DFT results

[PBEsol] pyrite-type GeO2: Poisson's ratio (Hill) = 0.251, isotropic aggregate VP = 8.341 km/s, shear sound speed (polycrystalline) = 4.810 km/s, Debye temperature derived from elastic moduli = 772.7 K; vs measured: GeO2 (amorphous): Poisson's ratio = 0.192, Debye temperature = 309 K (low-temperature limit); GeO2 (rutile, P42/mnm): longitudinal speed of sound = 8.56 km/s (298 K), transverse speed of sound = 4.9 km/s (298 K)
[PBE] CaCNi3 (space group Pm-3m): ρ_calc = 6.110 g/cm3, average distance from each atom to its closest neighbor = 2.143 Å, unit-cell parameter a = 3.958 Å, average distance from the Ca site to its 12 nearest neighbors = 2.799 Å
[Tersoff (force field)] ordered Ge0.75Si0.25 (space group P-4m2), -1% biaxial strain parallel to (100) (remark: without LO-TO splitting): highest phonon wavenumber at q = 0 (without LO–TO splitting) = 444 1/cm
[PBEsol] ordered NiS0.5Se0.5 (space group R-3m): C13 = 122.9 GPa, C33 = 174.5 GPa, C44 = 79.41 GPa, Poisson's ratio (Hill) = 0.362, isotropic aggregate VP = 5.408 km/s, shear sound speed (polycrystalline) = 2.517 km/s
[MACE-MPA-0 (machine-learned potential)] CdSnO2 (space group Cm), 33% unlike-species pairs, Cm ordering: mean atomic volume = 19 Å³ per atom
[PBEsol] hexagonal Cu5Gd, uniaxial strain ε = -1% along [11-20]: mean atomic volume = 14 Å³ per atom; vs measured: unstrained Cu5Gd (P6/mmm): volume = 14.93 Å³/atom (diffraction)
[GFN1-xTB (tight binding)] ordered W0.75Mo0.25Se2 (space group Pmm2), uniaxial strain ε = +1.6% along [100]: mean atomic volume = 19 Å³ per atom
[PBEsol] Si3CSn2 (space group P3m1), +3% biaxial strain parallel to (0001): density of states within about 0.2 eV of the Fermi energy = 0.119 states/eV per atom, ΔE vs. the undeformed cell = 17.97 meV per atom, mean in-plane normal stress in the tension-positive convention = 4.635 GPa
[PBE] HfCd2O4 (space group Pbam): minimum optical phonon frequency ω_min at the Γ point (imaginary modes negative) = 49.86 1/cm
[PBEsol] petříčekite (CuSe2): mean atomic volume = 19 Å³ per atom; vs measured: volume = 19.43 Å³/atom (diffraction)
[PBEsol] Hf2N (space group P42/mnm), +1.5% biaxial strain parallel to (001) (remark: doubtful): ΔE vs. the undeformed cell = 8.944 meV per atom
[optB86b-vdW] ordered Zr0.5Ti0.5Si (space group P2/m), using the ZrTiGe2 cell parameters: density of states within about 0.2 eV of the Fermi energy = 0.605 states/eV per atom
[PBEsol] rhombohedral AlBiO3, -2% biaxial strain parallel to (0001): effective mass of electrons = 0.38 m₀
[PBE+D3(BJ)] ordered Cd0.5Mg0.5Te (space group P3m1), +1.6% biaxial (0001) strain at constant perpendicular cell length: hole eff. mass (directional harmonic avg.) = 0.368 m₀, ΔE vs. the undeformed cell = 4.252 meV per atom, mean in-plane normal stress in the tension-positive convention = 1.341 GPa
[PBEsol] Ti2Pb3C3Sn2 (space group P3m1): magnetization M = 0.2 Bohr magnetons per atom
[r2SCAN+rVV10] W2SSeTe2 (space group P3m1), P = 0.5 GPa (remark: doubtful): effective mass of electrons = 0.49 m₀